{"formula": "rhombohedral GdRbS2", "sg": "R-3m", "xc": "HSE06", "calculated bandgap [eV]": 3.04, "measured": "GdRbS2 (R-3m): band gap 3.86 eV (doped, band edge in photoluminescence excitation)"}